DFT results

BaZnOS (Cmcm) by optB86b-vdW -> lattice constant a 3.941 Å, lattice constant b 12.853 Å, lattice constant c 6.091 Å [measured: a = 3.962, b = 12.854, c = 6.117 Å (240 K, diffraction, on the paper's own axes)]
LuRh₂ Laves phase by vdW-DF-cx -> lattice constant a 7.380 Å [measured: a = 7.404 Å (C15)]